Calculated properties

According to TPSS, face-centered cubic Ti has a density of states at the Fermi level of 1.643 states/eV per atom, a mean Fermi velocity of 3.542 10⁵ m/s, a shear modulus (Hill average) of 40.97 GPa, a Young's modulus (Hill average) of 109.7 GPa, an elastic constant C11 of 141.3 GPa and an elastic constant C12 of 98.60 GPa. As measured, Ti (P63/mmc) has a Young's modulus of 105 GPa (293 K). As measured, Ti (α, P63/mmc) has a shear modulus of 42 GPa (300 K).
At the DFT-PBE level, Rh [Fm3̄m] shows a density of states at the Fermi level of 1.228 states/eV per atom, a mean Fermi velocity of 6.430 10⁵ m/s, a shear modulus (Hill average) of 150.8 GPa, a Young's modulus (Hill average) of 377.1 GPa, an elastic constant C11 of 402.9 GPa and an elastic constant C12 of 176.0 GPa. In experiments on it, the shear modulus is 153 GPa, the Young's modulus is 370 GPa, the C11 is 413 GPa (fcc, 300 K) and the C12 is 194 GPa (fcc, 300 K).
According to RPBE, Pb₂CoMnY₂ [P4̄m2] has a density of states at the Fermi level of 0.730 states/eV per atom, a spin polarisation near the Fermi level of -6.53 % and a largest spin moment on one atom of 3.640 μB.
At the DFT-PBE level, ZrPbS [P4/nmm] shows a density of states at the Fermi level of 0.359 states/eV per atom.
At the DFT-PBEsol level, NiPtGeSi [Pmn2₁] (biaxial ε∥ = +0.75%, (100) plane) shows a density of states at the Fermi level of 0.292 states/eV per atom, an energy relative to the unstrained cell of 1.039 meV/atom and a mean in-plane stress, positive in tension of 1.585 GPa.
According to PBE+D3(BJ), Sn2GeTe3S2Se [P3m1] has a density of states at the Fermi level of 0.480 states/eV per atom.
According to DFT-PBEsol, HfSiCSn [P3m1] (constrained to the GeSiCSn lattice) has a density of states at the Fermi level of 0.652 states/eV per atom.
At the WC+SOC level, theta-TaN [P6̄m2] (biaxial ε∥ = -1.2%, (0001) plane) shows a density of states at the Fermi level of 0.022 states/eV per atom.
At the DFT (LDA) level, FeTe2 [P63/mmc] shows a density of states at the Fermi level of 0.576 states/eV per atom, a spin polarisation near the Fermi level of -1.76 %, a largest spin moment on one atom of 2.112 μB and an energy relative to the Pnnm structure of 176.8 meV/atom.
At the DFT (LDA) level, Ge₂Ga₂Te₅ [P3̄m1] (constrained to the Ge₂Sb₂Te₅ lattice) shows a density of states at the Fermi level of 0.429 states/eV per atom.
According to DFT-PBE, Al₂GaRu₂Pt [Cmmm] (under 7.5 GPa) has a density of states at the Fermi level of 0.212 states/eV per atom.
According to DFT-PBE, ZrCr2N3 [Immm] has a density of states at the Fermi level of 0.217 states/eV per atom, a spin polarisation near the Fermi level of -28.42 % and a largest spin moment on one atom of 2.564 μB.
According to DFT-PBE, Al₄Co₃ [C2/m] has a density of states at the Fermi level of 0.875 states/eV per atom.
According to DFT (LDA), NiIrSi [F4̄3m] (constrained to the CoNiSi lattice) (remark: doubtful) has a density of states at the Fermi level of 0.578 states/eV per atom.
At the r2SCAN+rVV10 level, Al₂Ti₄CN [P3̄m1] shows a density of states at the Fermi level of 0.482 states/eV per atom.
At the DFT-PBEsol level, pyrolusite (MnO₂) (remark: not the ground state) shows a density of states at the Fermi level of 0.120 states/eV per atom, a spin polarisation near the Fermi level of 34.10 % and a largest spin moment on one atom of 2.340 μB. Experimentally, it has an ordered moment of 2.34 μB (for Mn).
At the WC level, Ga₂Ca [P6/mmm] shows a density of states at the Fermi level of 0.427 states/eV per atom and a mean Fermi velocity of 7.251 10⁵ m/s.
At the DFT (LDA) level, TlAgTiMg [F4̄3m] shows a density of states at the Fermi level of 0.704 states/eV per atom and a mean Fermi velocity of 2.650 10⁵ m/s.
At the DFT-PBE level, Sn [Pm-3m] (at 0.5 GPa) shows a density of states at the Fermi level of 0.593 states/eV per atom, a shear modulus (Hill average) of 12.22 GPa, a Young's modulus (Hill average) of 33.85 GPa, an elastic constant C11 of 114.1 GPa, an elastic constant C12 of 16.35 GPa and an elastic constant C44 of 2.20 GPa. As measured, Sn (tetragonal (white tin), I41/amd) at ambient pressure has a Young's modulus of 53 GPa. As measured, Sn (tetragonal, I41/amd) at ambient pressure has a shear modulus of 20.4 GPa (polycrystal).
At the r2SCAN+SOC level, ZrTiGe [Cmcm] (biaxial ε∥ = +1.2%, (001) plane) shows a density of states at the Fermi level of 1.157 states/eV per atom.
At the DFT-r2SCAN level, L12 InPt₃ [Pm3̄m] (biaxial ε∥ = -1.6%, (111) plane) shows a density of states at the Fermi level of 0.722 states/eV per atom and a mean Fermi velocity of 4.190 10⁵ m/s.
According to DFT-r2SCAN, Cu5CoSn2 [Pmm2] (at 10 GPa) has a density of states at the Fermi level of 0.434 states/eV per atom.
At the DFT-PBE level, VWS₂Te₂ [P3m1] (biaxial ε∥ = +1.5%, (0001) plane) shows a density of states at the Fermi level of 0.305 states/eV per atom, a spin polarisation near the Fermi level of -59.71 % and a largest spin moment on one atom of 0.910 μB.
According to rVV10, HfRu₂PbO₆ [P4/mmm] has a density of states at the Fermi level of 0.621 states/eV per atom.